First-principles data

With PET-OMat-S (machine-learned potential), we obtain for AgBa2Sb (space group R3m, #160) an elastic constant C44 of 6.95 GPa, a VRH Poisson's ratio of 0.300, a polycrystalline longitudinal sound velocity of 2.410 km s⁻¹, a polycrystalline transverse sound velocity of 1.289 km s⁻¹ and a θD from elastic constants of 120.0 K.
With r2SCAN, we obtain for GeSi2 (space group P3m1, #156) a lattice parameter a of 3.900 angstrom, a c-axis length of 19.07 angstrom, a volumetric mass density of 3.405 g/cm^3 and an average nearest-neighbor distance of 2.375 angstrom.
Calculations on Ag2AuCl6Rb3 (space group C2/m, #12) (in the K3Ag2AuCl6 lattice) with PBEsol yield a theoretical bandgap energy of 3.56 eV.
With HSE06, we obtain for TiNb2Ga (space group P42/mmc) (on the lattice of TiNb2Sn) a theoretical bandgap energy of 0.00 eV.
Calculations on Hf5Sc (space group P-62m, #189) with OFR2 yield a density of states within about 0.2 eV of the Fermi energy of 0.653 states/eV per atom.
Calculations on GeN2Na2 (space group I4/mmm, #139) ((100) in-plane biaxial strain of +1.5%, no out-of-plane cell relaxation) with HSEsol yield a theoretical bandgap energy of 1.37 eV.
Calculations on Mo2W (space group Fmmm, #69) with LDA yield a density of states within about 0.2 eV of the Fermi energy of 0.595 states/eV per atom and an average vF of 7.409 10⁵ m/s.
Calculations on LiRhSiTi (space group F-43m, #216) with PBEsol (remark: doubtful) yield a harmonic mean of the directional hole effective masses of 1.110 m_e.
Calculations on AsHSr (space group R3m, #160) with r2SCAN yield a volumetric mass density of 4.040 g/cm^3, an average nearest-neighbor distance of 1.947 angstrom, a lattice parameter a of 4.767 angstrom, a c-axis length of 10.25 angstrom and a mean first-shell distance at the As site of 1.541 angstrom.
Calculations on 8H-ZnS (space group P63mc) with DD-RSH-CAM yield a theoretical minimum vertical band gap of 4.074 eV. As measured, it has a band gap of 3.83 eV (8H).
Calculations on CuBTeSe (space group Cc) with PBEsol yield a theoretical minimum vertical band gap of 1.052 eV.
Calculations on Co3Ga2Sr (space group P6/mmm, #191) (in the SrIr3Ga2 lattice) with PBEsol yield a density of states within about 0.2 eV of the Fermi energy of 1.450 states/eV per atom, a spin polarization P close to the Fermi level of -68.99 % and a maximum atom-resolved spin moment of 0.991 μ_B.
With LDA, we obtain for InN3Sc2 (space group P-3m1, #164) (uniaxially strained by +0.5% along [0001]) a total energy per atom referenced to zero strain of 0.267 meV atom⁻¹ and a σ_uniaxial (tensile > 0) of 1.802 GPa.
With vdW-DF-cx, we obtain for Be2Cd2HgSe5 (space group R3m, #160) an electron effective mass of 0.08 m_e.
Calculations on rock-salt SrO (space group Fm-3m) with QSGW yield a theoretical minimum vertical band gap of 6.636 eV. Experimentally, it has a smallest direct gap of 5.79 eV (NaCl type, single crystal, 2 K, direct gap at X point).
Calculations on BaPtGaSn2 (space group I4mm) with PBEsol yield a bulk modulus of 70 GPa.
With PBEsol, we obtain for Bi2BrO4Sm (space group P4/mmm, #123) a lowest optical-branch frequency at the BZ center (negative for an imaginary mode) of 55.36 1/cm.
Calculations on WRu4Al3 (space group P4/mmm) with PET-OMat-S (machine-learned potential) yield an average volume per atom of 13.9 Å3/atom.
With PBEsol, we obtain for GaHfSc2 (space group P4/mmm, #123) a θD from elastic constants of 333.6 K.
Calculations on L12 Fe3Pt (space group Pm-3m, #221) with r2SCAN+rVV10 yield a magnetization M of 2.34 μB per atom. As measured, it has a saturation moment per atom of 2.24 μB (Cu3Au type, 0 K, ordered state).
Calculations on InGa4PAs4 (space group R3m) with DD-r2SCANH yield a theoretical minimum vertical band gap of 0.929 eV.
Calculations on NiO3Si (space group R-3, #148) (uniaxially strained by -1.5% along [0001]) with PBEsol yield a lowest optical-branch frequency at the BZ center (negative for an imaginary mode) of 207.6 1/cm.
Calculations on L21 InMnPd2 with LDA yield a density of states within about 0.2 eV of the Fermi energy of 0.503 states/eV per atom, an average vF of 6.236 10⁵ m/s, a spin polarization P close to the Fermi level of -25.92 % and a maximum atom-resolved spin moment of 3.660 μ_B. Experimentally, InMnPd2 (Fm-3m) has an ordered moment of 4.3 μB (cubic, for Mn, 4.2 K).
With r2SCAN, we obtain for cubic antiperovskite IK3O an average volume per atom of 29.7 Å3/atom. In the lab, it shows a volume of 29.49 Å³/atom (diffraction).